Simulation summary

Zr4Ru2N [Fd-3m], Hf substitutional on Zr (Hf_Zr) (6-fold site), substituted fraction x = 1/16; r2SCAN; lattice constant a: 12.36 Å; mean distance from the doped site to its 6 nearest neighbours: 2.693 Å; change in volume per atom: -0.227 %
ordered W0.5Mo0.5Se2 [P-6m2], In substitutional on W (In_W), substituted fraction x = 1/4; rev-vdW-DF2; lattice constant a: 3.376 Å; lattice constant c: 12.90 Å; mean distance from the doped site to its 6 nearest neighbours: 2.683 Å; change in volume per atom: 3.147 %
BePbP2 [R3m]; PBEsol; lattice constant a: 3.867 Å; lattice constant c: 19.21 Å; density: 5.569 g/cm³; mean distance to the nearest neighbour: 2.299 Å; mean distance from P to its nearest neighbour: 2.220 Å
cubic disilver oxide [Pn-3m], N substitutional on O (N_O), substituted fraction x = 1/8; PBE; lattice constant a: 4.792 Å; mean distance from the doped site to its 4 nearest neighbours: 2.016 Å; change in volume per atom: -1.186 %
ordered LiTa0.5Nb0.5O3 [R3], Mg substitutional on Li (Mg_Li) (site 1 of 2), substituted fraction x = 1/8; PBE; lattice constant a: 5.201 Å; lattice constant c: 13.98 Å; mean distance from the doped site to its 6 nearest neighbours: 2.130 Å; change in volume per atom: 0.658 %
SrCuSb [P63/mmc]; PBEsol; lattice constant a: 4.473 Å; lattice constant c: 8.752 Å [experiment: a = 4.527, c = 8.749 Å (295 K, powder XRD)]
ordered In0.6Ga0.4As0.2Sb0.8 [R3m]; PBEsol; lattice constant a: 4.440 Å; lattice constant c: 54.53 Å
Ba2LaCu2TaO8 [P4/mmm], Ga substitutional on Cu (Ga_Cu), substituted fraction x = 1/4; PBEsol; lattice constant a: 3.976 Å; lattice constant c: 11.89 Å; mean distance from the doped site to its 4 nearest neighbours: 1.951 Å; change in volume per atom: 0.813 %
tetragonal bismuth(III) oxybromide [P4/nmm]; PBE+D3(BJ); lattice constant a: 3.936 Å; lattice constant c: 8.113 Å; density: 8.055 g/cm³; mean distance to the nearest neighbour: 2.620 Å; mean distance from Br to its 18 nearest neighbours: 3.626 Å [experiment: a = 3.923, c = 8.105 Å (tetragonal), density 8.08 g/cm³ (288 K)]
indium monoarsenide [P3m1], Sn substitutional on In (Sn_In), substituted fraction x = 1/18; PBEsol; lattice constant a: 4.321 Å; lattice constant c: 7.025 Å; mean distance from the doped site to its 4 nearest neighbours: 2.664 Å; change in volume per atom: 0.578 %
ordered GaP0.2As0.8 [Cm]; r2SCAN; lattice constant a: 6.883 Å; lattice constant b: 19.88 Å; lattice constant c: 3.975 Å
GaAlO3 [R32]; PBEsol; lattice constant a: 4.891 Å; lattice constant c: 13.23 Å; density: 5.262 g/cm³; mean distance to the nearest neighbour: 1.896 Å; mean distance from Al to its 6 nearest neighbours: 1.927 Å